First-principles data

TPSSh predicts that Ga2SiTe [I-42d] (+1% uniaxial strain along [001]) has a theoretical energy gap of 1.35 eV.

PET-MAD-S 1.6 (machine-learned potential) predicts that ordered InAl0.5Ga0.5Te3 [P1, No. 1] (remark: without LO-TO splitting) has a highest optical phonon frequency at Γ of 330 cm^-1.

HSE06 predicts that ordered MgSb1.5As0.5 [C2, No. 5] has an average volume per atom of 29.1 Å^3/atom.

vdW-DF3-opt1 predicts that CaCdTe2 [P4/mmm, No. 123] has an elastic Debye temperature θD of 209.4 K.

LAK predicts that AlBiO3 [Cm, No. 8] has a theoretical energy gap of 2.91 eV.

PBEsol gives La2Ag2SiAl [P3m1, No. 156] an elastic stiffness coefficient c33 of 70.68 GPa, an elastic stiffness coefficient c44 of 35.19 GPa, an orientationally averaged unscreened plasma frequency of 2.711 eV, a free-carrier plasma energy in the ab plane of 3.018 eV, a free-carrier plasma energy in the c direction of 1.956 eV and a direction-averaged ρλ of 20.66 10⁻¹⁶ Ω m².

SCAN gives Sn2PbGeSe2Te2 [Pm] (+1.6% biaxial strain in the (001) plane, other dimensions held) a theoretical energy gap of 0.47 eV.

PET-OMat-S (machine-learned potential) gives Rb2HgTe [Fm-3m] an average volume per atom of 41.8 Å^3/atom.

PBEsol predicts that ordered Mg0.4Cd0.2Zn0.4Se [I-4m2, No. 119] has an average volume per atom of 24.9 Å^3/atom.

Experimentally, PbS (rocksalt, Fm-3m) at ambient pressure has a smallest direct gap of 0.41 eV (300 K, direct). DD-RSH-CAM predicts that lead sulfide (PbS) [P2_1/m, No. 11] (at p = 6 GPa) has a theoretical lowest direct band-gap energy E_dir of 1.068 eV.

PBEsol predicts that W2TaN3 [Cm, No. 8] (remark: without LO-TO splitting) has a highest optical phonon frequency at Γ of 578 cm^-1.

PBEsol predicts that Al3CdY3Ge2 [P-62m, No. 189] has a resistivity ρ at 300 K of 68.3 micro-ohm cm.

PBEsol gives ordered CsSnCl2.5I0.5 [Amm2, No. 38] (+2% biaxial (001) strain at constant perpendicular cell length) (remark: without LO-TO splitting) a highest optical phonon frequency at Γ of 244 cm^-1.

rVV10 predicts that Al4SeS3H4 [P1, No. 1] has a formation energy from the elements of -0.62 eV per atom.

DD-PBE0 gives ordered Mg0.125Cd0.875S0.125Se0.875 [P3m1, No. 156] ((0001) in-plane biaxial strain of -1%) a theoretical lowest direct band-gap energy E_dir of 1.779 eV.

PET-OMAD-S (machine-learned potential) gives CuIrMg4 [I422, No. 97] an average volume per atom of 17.8 Å^3/atom.

HSE06 gives Ga2Sr2O5 [C2/m, No. 12] a theoretical lowest direct band-gap energy E_dir of 4.326 eV.

PET-MAD-S 1.6 (machine-learned potential) gives YKFr2Cl6 [Fm-3m, No. 225] an isotropic shear modulus μ (Hill approximation) of 6.29 GPa, a VRH Young's modulus of 16.78 GPa, an elastic stiffness coefficient c11 of 40.24 GPa, an elastic stiffness coefficient c12 of 5.12 GPa, an elastic stiffness coefficient c44 of 2.63 GPa and a Poisson's ratio (Voigt–Reuss–Hill average) of 0.334.

WC predicts that Cd3BeSe2Te2 [C2, No. 5] has a directional harmonic mean hole mass ⟨1/mh*⟩⁻¹ of 0.206 m_0.

r2SCAN gives Zn4Au5Ag [C2/m, No. 12] a formation energy from the elements of -0.16 eV per atom.

LDA gives HfZrMoCu [F-43m] (on the lattice of HfZrMoIr) a D(E) averaged from about 0.2 eV below to about 0.2 eV above EF of 0.698 states/eV per atom and a mean Fermi velocity ⟨vF⟩ of 4.317 10⁵ m/s.

BLYP predicts that MnTa3 [P4/mmm, No. 123] has a D(E) averaged from about 0.2 eV below to about 0.2 eV above EF of 1.045 states/eV per atom and a mean Fermi velocity ⟨vF⟩ of 4.384 10⁵ m/s.

SevenNet-l3i5 (machine-learned potential) predicts that MgPtPdSn [F-43m] has an average volume per atom of 17.2 Å^3/atom.

LDA (VWN) gives IrTa [Pnma, No. 62] a D(E) averaged from about 0.2 eV below to about 0.2 eV above EF of 0.482 states/eV per atom.

In experiments on InAs (P63mc), the highest zone-centre phonon is 217.2 cm⁻¹ (nanostructure, 78 K, Raman scattering). r2SCAN predicts that wurtzite InAs [P63mc] (-1% uniaxial strain along [11-20]) (remark: without LO-TO splitting) has a highest optical phonon frequency at Γ of 214 cm^-1.

r2SCAN gives Ga2LiSc [R-3m, No. 166] (same cell size and shape as ScCuGa2) a basal-plane ρe-ph at 300 K of 22.51 micro-ohm cm, a phonon-induced electrical resistivity in the c direction at 300 K of 23.13 micro-ohm cm, a total EPC strength λ of 0.344 and a mean free path of electrons at 300 K of 7.934 nm.

HSE06 predicts that Au3W2Nb [P4/mmm, No. 123] has a D(E) averaged from about 0.2 eV below to about 0.2 eV above EF of 0.706 states/eV per atom.

r²SCAN+D3(BJ) gives TiSSe [P6_3mc, No. 186] a D(E) averaged from about 0.2 eV below to about 0.2 eV above EF of 0.222 states/eV per atom.

Experiment gives NaNCO (R3m) a volume of 13.93 Å³/atom (diffraction). LDA gives NaNCO [R3m, No. 160] an average volume per atom of 12.9 Å^3/atom.

r²SCAN+D3(BJ) gives Janus SnSSe a lattice parameter a of 3.743 Å, a unit cell dimension c of 6.084 Å, a theoretical density of 5.169 g/cc, a mean nearest-neighbor separation of 2.628 Å, a d_min(Sn–first shell) of 2.600 Å and a maximum first-shell bond length around tin of 2.683 Å.

PBEsol predicts that ordered Cd0.25Zn0.25Hg0.5S0.25Te0.75 [Amm2, No. 38] has an average volume per atom of 30.2 Å^3/atom.

rVV10 gives Sn3Ge3Se2Te4 [Cm] a K0 of 33 GPa.